Computed values

- W4S3O5 (Cm, No. 8), isolated sheet, 2L: r2SCAN+rVV10 calculated E_g 0.98 eV
- AgF (argentous fluoride) (I4/mmm, No. 139): PET-MAD-S 1.6 (machine-learned potential) average volume per atom 14.9 Å³/atom [experiment: AgF (Fm-3m): volume 14.89 Å³/atom (diffraction)]
- 2H beta-gallium monoselenide, substitutional Si on the Ga site, substituted fraction x = 1/16: r2SCAN+D3(BJ) calculated widest DOS gap near the Fermi level E_F 1.047 eV, calculated E_LUMO − E_HOMO 0.000 eV [experiment: undoped GaSe (hexagonal, P63/mmc): band gap 2.04 eV]
- HfSn3O8 (Pmmm, No. 47), substitutional Fe on the Sn site (site 2 of 3), substituted fraction x = 1/6: r2SCAN (remark: doubtful: the moment doesn't fit the electron count, so bands are partly filled on this k-mesh) net magnetic moment of the simulation cell (spin only) 2.667 μ_B, largest on-site spin moment 2.532 μ_B
- GaAl2N3 (Pm, No. 6), substitutional In on the Ga site (site 1 of 2), substituted fraction x = 1/4: PBE energy of substitution 1.71 eV
- MnP-type chromium(III) phosphide, (001) face, d_slab = 5.9 Å: r2SCAN (remark: doubtful) workfunction 4.86 eV
- R-diniobium pentoxide, (110) face, d_slab = 7.3 Å: MACE-MPA-0 (machine-learned potential) surface energy 0.58 J m⁻²
- FeNi2 (I4/mmm, No. 139): MEAM (force field) frequency of the lowest Γ-point optical mode (negative values denote imaginary frequencies) 121.6 1/cm
- Sn2GeTeSe5, isolated sheet: r2SCAN (remark: doubtful) workfunction 5.34 eV
- TiWO5 (Pmn21), (100) surface, 9.4 Å film: r2SCAN E_vac − E_CBM 5.33 eV
- Ga2SeS (R3m), sheet, 1 layer: PBE+D3(BJ) (remark: doubtful) E_vac − E_VBM 6.21 eV
- ordered Sn0.25Ge0.5Si0.25O2 (Imm2, No. 44), neutral Ge-site vacancy (site 2 of 2), 36-atom supercell, referenced to the pure elements: PBE+D3(BJ) (remark: doubtful: it includes the strain energy of another functional's geometry) formation enthalpy 10.38 eV